Computed values

crystal; space group; method; result; experimental value
K3AgO; Pm-3m, no. 221; HSE06; calculated least direct gap 1.48 eV; -
Bi2ThO4F2; I4/mmm, no. 139; HSE06; calculated least direct gap 4.43 eV; -
Ruddlesden-Popper Sr2SnO4; I4/mmm, no. 139; r2SCANh; "calculated least direct gap 4.89 eV; calculated band gap with spin-orbit coupling 4.51 eV; density 5.77 g/cm³; energy above competing phases 6 meV/atom"; Sr2SnO4 (Cmce): optical gap = 4.6 eV (roughly, at an unstated temperature, by optical absorption)
Rb2As3; Fmmm; HSE06; calculated least direct gap 0.94 eV; -
ordered HfSe0.5S2.5; Pm, no. 6; HSE06+D3; "calculated least direct gap 1.55 eV; density 6.13 g/cm³; energy above competing phases 33 meV/atom"; -
Ba3PdBr4; I4/mcm; HSE06; calculated least direct gap 1.33 eV; -
MnSb4Se7; C2/m, no. 12; r2SCAN+rVV10; calculated least direct gap 0.56 eV; -
NbI3Br; P2_1/c, no. 14; HSE06; calculated least direct gap 1.42 eV; -
NaBeF3; Pnma, no. 62; HSE06; calculated least direct gap 8.83 eV; -
Li2PbF6; P-31m, no. 162; r²SCAN; calculated least direct gap 4.01 eV; -
K2SnF6; P2_1/c, no. 14; HSE06; calculated least direct gap 7.94 eV; -
Sr2SiS4; Ama2, no. 40; HSE06; calculated least direct gap 4.43 eV; Sr2SiS4 (P21/m): optical gap = 4.35 eV (roughly, the onset of absorption, at an unstated temperature, by diffuse reflectance, on a powder)